Compound, Symmetry, Case, experimental value, Theory, Remark, Result
MgZnTi2O6, R3, +1% biaxial strain in the (0001) plane, -, GGA-PBE, doubtful, hole eff. mass (directional harmonic avg.) 2.026 m0
ZnMgSiGeO₆, "R3, no. 146", +1.5% isotropic strain within the (0001) plane, -, GGA-PBE, doubtful, hole eff. mass (directional harmonic avg.) 3.291 m0
SnSi6Ge7, R3, +1.6% biaxial strain in the (0001) plane, -, GFN1-xTB (tight binding), doubtful: the result may have an error that comes from the set-up or the analysis, hole eff. mass (directional harmonic avg.) 0.197 m0
WS₂ (tungsten disulfide), "P6₃/mmc, no. 194", "+3.6% biaxial strain parallel to (0001), zero out-of-plane strain", "WS2 (single layer, P63/mmc): hole mass 0.39 m_e (monolayer, film, 300 K, parabolic fit of ARPES bands)", DFT-LDA, -, hole eff. mass (directional harmonic avg.) 0.560 m0
CaCs₂H₂Cl₂, "P4/mmm, no. 123", -, -, PBE+D4, doubtful, hole eff. mass (directional harmonic avg.) 4.968 m0
Li₂SbVO₆, "R3̄, no. 148", -, -, DFT-LDA, -, hole eff. mass (directional harmonic avg.) 1.735 m0
Sn₂ZnMgO₆, "R3, no. 146", -, -, PBE+U, doubtful, hole eff. mass (directional harmonic avg.) 2.535 m0
GaAl₂In₂Y₃N₈, "Cm, no. 8", uniaxial strain ε = +2.4% along [100], -, DFT-LDA, -, hole eff. mass (directional harmonic avg.) 1.142 m0
AlAsNP, P3m1, -, -, r2SCAN+rVV10, doubtful, hole eff. mass (directional harmonic avg.) 0.658 m0
GeSiC2, R3m, -, -, BLYP, -, hole eff. mass (directional harmonic avg.) 0.418 m0
NaCsF₂, "R3̄m, no. 166", -, -, GGA-PBE, doubtful, hole eff. mass (directional harmonic avg.) 2.279 m0
Hf₂CaSrO₆, "Fm3̄m, no. 225", -, -, GGA-PBEsol, doubtful, hole eff. mass (directional harmonic avg.) 1.237 m0
γ-copper(I) bromide, "F4̄3m, no. 216", -1% isotropic strain within the (111) plane, unstrained CuBr (F-43m): hole mass 1.4 m_e, GGA-PBE, -, hole eff. mass (directional harmonic avg.) 0.421 m0; E_strained − E_unstrained 1.434 meV per atom
Pb₂ZrTiO₆ (PZT 50/50), "Pmm2, no. 25", -, -, GGA-PBE, doubtful, hole eff. mass (directional harmonic avg.) 0.579 m0
CuScSrS₃, "Cmcm, no. 63", -, -, r2SCAN+rVV10, -, hole eff. mass (directional harmonic avg.) 0.629 m0
BiLi₆KO₆, "R3̄m, no. 166", -, -, GGA-PBE, -, hole eff. mass (directional harmonic avg.) 1.727 m0
Ti₃PbO₈, "Cmmm, no. 65", -, -, GGA-PBEsol, -, hole eff. mass (directional harmonic avg.) 1.938 m0
Pb2InSbO6, P4/mmm, -, -, PBEsol+U, doubtful, hole eff. mass (directional harmonic avg.) 0.687 m0
LuScO₃, "P3m1, no. 156", -, -, revPBE, -, hole eff. mass (directional harmonic avg.) 0.869 m0
Ge₂N₂O, "Cmc2₁, no. 36", "-1.5% strain along the [001] axis, no transverse cell relaxation", -, LDA+SOC, -, hole eff. mass (directional harmonic avg.) 1.899 m0
kyanite (Al₂SiO₅), -, pressurized to 4.5 GPa, -, r²SCAN, -, hole eff. mass (directional harmonic avg.) 2.300 m0
SnZrPb₂O₆, "Amm2, no. 38", -, -, r²SCAN, -, hole eff. mass (directional harmonic avg.) 0.667 m0
Sn₃SiO₈, "Pmmm, no. 47", -2% isotropic strain within the (010) plane, -, AM05, -, hole eff. mass (directional harmonic avg.) 1.740 m0
Ga₆In₂Te₃Se₅, "P3m1, no. 156", pressurized to 1 GPa, -, vdW-DF-cx, -, hole eff. mass (directional harmonic avg.) 0.100 m0
alpha-alane (AlH₃), -, -, -, DFT-LDA, -, hole eff. mass (directional harmonic avg.) 1.162 m0
Ge₃Si₃N₈, "Pm, no. 6", "+1.6% biaxial strain parallel to (010), zero out-of-plane strain", -, GGA-PBEsol, doubtful, hole eff. mass (directional harmonic avg.) 7.274 m0
AlGa₃N₄, "P3m1, no. 156", -, -, PBEsol+D3, -, hole eff. mass (directional harmonic avg.) 0.533 m0
Sr₂BaP₂O₈, "R3̄m, no. 166", +1.5% isotropic strain within the (0001) plane, -, RPBE, -, hole eff. mass (directional harmonic avg.) 2.250 m0
Al₃ScO₆, "R3, no. 146", -, -, GGA-PBEsol, doubtful, hole eff. mass (directional harmonic avg.) 1.023 m0
PdCs₂I₆, "I4/mmm, no. 139", +0.5% isotropic strain within the (001) plane, -, r²SCAN, doubtful, hole eff. mass (directional harmonic avg.) 1.024 m0
t-zirconium dioxide, -, uniaxial strain ε = +2.4% along [110], -, DFT-LDA, doubtful, hole eff. mass (directional harmonic avg.) 1.350 m0
AlYN₂, "P4/mmm, no. 123", -, -, AM05, -, hole eff. mass (directional harmonic avg.) 0.201 m0; shear modulus (VRH average) 140.6 GPa; Hill-averaged Young's modulus 335.3 GPa; elastic stiffness c11 372.5 GPa; elastic stiffness c12 68.00 GPa